Calculated properties

Calculations on wurtzite MgO with GGA-PBEsol yield a mean κ_lat (T = 300 K) of 96.50 W/m·K, a basal-plane (⊥ c) lattice thermal conductivity at room temperature of 88.12 W/m·K, a lattice thermal conductivity κ_L along c at room temperature of 113.2 W/m·K and a Tr(κ_L)/3 at room temperature with zero isotopic mass variance of 106.1 W/m·K. When MgO (Fm-3m) is measured, the thermal conductivity is 42 W/(m K) (ceramic, 293 K, commercial material) and the thermal conductivity is 36 W/(m K) (approximate value). When MgO (cubic, Fm-3m) is measured, the thermal conductivity is 36 W/(m K).
Calculations on Mg2PtO4 in Imma with PET-MAD-S 1.6 (machine-learned potential) yield a mean κ_lat (T = 300 K) of 38.17 W/m·K and a Tr(κ_L)/3 at room temperature with zero isotopic mass variance of 39.05 W/m·K.
With GGA-PBEsol, we obtain for zircon (ZrSiO4) a mean κ_lat (T = 300 K) of 21.27 W/m·K, a basal-plane (⊥ c) lattice thermal conductivity at room temperature of 20.21 W/m·K, a lattice thermal conductivity κ_L along c at room temperature of 23.38 W/m·K and a Tr(κ_L)/3 at room temperature with zero isotopic mass variance of 21.67 W/m·K. When it is measured, the thermal conductivity is 6.1 W/(m K) (zircon, ceramic), the thermal conductivity is 0.0401 W/(cm K) (zircon, single crystal, in the basal plane, 318.7 K, natural crystal with some impurity) and the thermal conductivity is 0.0392 W/(cm K) (zircon, single crystal, along c, 318.8 K, natural crystal with some impurity).
Calculations on Cu2 Si1 Te3 in #44 with PET-OMat-S (machine-learned potential) yield a mean κ_lat (T = 300 K) of 6.237 W/m·K and a Tr(κ_L)/3 at room temperature with zero isotopic mass variance of 6.358 W/m·K.
With PET-OMAD-S (machine-learned potential), we obtain for Mg4 S1 Se3 in #221 a mean κ_lat (T = 300 K) of 9.302 W/m·K and a Tr(κ_L)/3 at room temperature with zero isotopic mass variance of 9.487 W/m·K.
Calculations on rutile SnO2 in P42/mnm with GGA-PBEsol yield a mean κ_lat (T = 300 K) of 37.43 W/m·K, a basal-plane (⊥ c) lattice thermal conductivity at room temperature of 31.70 W/m·K, a lattice thermal conductivity κ_L along c at room temperature of 48.88 W/m·K and a Tr(κ_L)/3 at room temperature with zero isotopic mass variance of 39.41 W/m·K. In the lab, SnO2 (P42/mnm) shows a thermal conductivity of 30.3 W/(m K) (ceramic, 311 K, 98% SnO2, bulk density 6.62 g/cm3), a thermal conductivity of 55 W/(m K) (rutile, in the basal plane) and a thermal conductivity of 98 W/(m K) (along c, 300 K).
Calculations on zinc-blende CdS (sheared by +4.5% between the [110] and [001] axes) with PET-OMat-S (machine-learned potential) yield a mean κ_lat (T = 300 K) of 16.18 W/m·K and a Tr(κ_L)/3 at room temperature with zero isotopic mass variance of 16.94 W/m·K. In the lab, unstrained CdS (P63mc) shows a thermal conductivity of 20 W/(m K) (283 K, handbook value).
Calculations on magnesium zinc oxide (Mg4ZnO5) in #71 (at p = 8 GPa) with PET-OMAD-S (machine-learned potential) yield a mean κ_lat (T = 300 K) of 22.24 W/m·K and a Tr(κ_L)/3 at room temperature with zero isotopic mass variance of 23.51 W/m·K.
With r²SCAN, we obtain for lithium magnesium aluminum oxide (LiMgAlO3) in #44 a mean κ_lat (T = 300 K) of 24.32 W/m·K and a Tr(κ_L)/3 at room temperature with zero isotopic mass variance of 24.85 W/m·K.
Calculations on beta-cristobalite SiO2 in I-42d with PET-OMat-S (machine-learned potential) yield a mean κ_lat (T = 300 K) of 13.00 W/m·K, a basal-plane (⊥ c) lattice thermal conductivity at room temperature of 13.57 W/m·K, a lattice thermal conductivity κ_L along c at room temperature of 11.86 W/m·K and a Tr(κ_L)/3 at room temperature with zero isotopic mass variance of 13.02 W/m·K. Measurements on SiO2 (amorphous, fused silica) find a thermal conductivity of 1.4 W/(m K) (bulk). Measurements on SiO2 (low quartz, P3121) find a thermal conductivity of 10 W/(m K) (single crystal, along c, 298 K). Measurements on SiO2 (α-quartz, P3121) find a thermal conductivity of 6.8 W/(m K) (single crystal, in the basal plane, 273 K).
With r²SCAN, we obtain for C2 Cd1 Mg1 N4 in #166 (superlattice, 2/2 stacking) a mean κ_lat (T = 300 K) of 6.023 W/m·K, a basal-plane (⊥ c) lattice thermal conductivity at room temperature of 6.771 W/m·K, a lattice thermal conductivity κ_L along c at room temperature of 4.528 W/m·K and a Tr(κ_L)/3 at room temperature with zero isotopic mass variance of 6.084 W/m·K.
Calculations on magnesium zinc selenide (Mg3ZnSe4) in #166 (at p = 5 GPa) with PET-OMat-S (machine-learned potential) yield a mean κ_lat (T = 300 K) of 2.331 W/m·K, a basal-plane (⊥ c) lattice thermal conductivity at room temperature of 2.258 W/m·K, a lattice thermal conductivity κ_L along c at room temperature of 2.476 W/m·K and a Tr(κ_L)/3 at room temperature with zero isotopic mass variance of 2.361 W/m·K.